When Cs2Sr2BiAs (P4mm) is calculated with PET-OMAD-S (machine-learned potential) (remark: without LO-TO splitting), the highest-frequency Γ mode without LO–TO splitting is 141 cm⁻¹.
We ran DFT-LDA on ordered Sn0.25Si0.75O2 (P2/m, monoclinic) and found that its calculated smallest valence-to-conduction band gap at the same k-point is 3.367 eV.
When t-hafnium oxide (P = 5 GPa) is calculated with M06-SX, the calculated bandgap is 6.78 eV. Experiment gives HfO2 (phase not stated) at ambient pressure a band gap of 5.8 eV.
We ran DFT (PBEsol) on YAlSi2 (P-3m1, trigonal) (remark: doubtful) and found that its density of states within about 0.2 eV of the Fermi energy is 0.279 states/eV per atom.
We ran r2SCAN+D3(BJ)-ATM on ordered AgBr0.75I0.25 (I-42m, tetragonal) and found that its calculated bandgap is 1.60 eV. When AgBr0.75I0.25 (alloy, Fm-3m) is measured, the band gap is 2.45 eV (4.2 K, analysis of the indirect optical absorption edge).
We ran DFT-LDA on VPdNi2Ge2 (P4mm, tetragonal) and found that its volume is 12.9 Å3/atom.
When Sc4Ir2Pt (R-3m, rhombohedral) is calculated with DFT (PBEsol) (remark: without LO-TO splitting), the highest-frequency Γ mode without LO–TO splitting is 277 cm⁻¹.
We ran r2SCAN meta-GGA on Li2CdSiSe4 (I-4, tetragonal) and found that its volume is 24.3 Å3/atom.
We ran HSE06 hybrid DFT on La2Sc2InN5 (R3m, rhombohedral) and found that its calculated bandgap is 1.28 eV.
We ran HSE06@PBE on ordered Hg0.25Zn0.75S (P-4m2, tetragonal) and found that its calculated bandgap is 2.26 eV.
When Mo4CuAl3 (P3m1, trigonal) (cell parameters taken from Ti4CuAl3) is calculated with HSE06 hybrid DFT, the density of states within about 0.2 eV of the Fermi energy is 0.606 states/eV per atom.
We ran DFT-LDA on Nb5Mo3 (P4/mmm, tetragonal) and found that its calculated bandgap is 0.00 eV.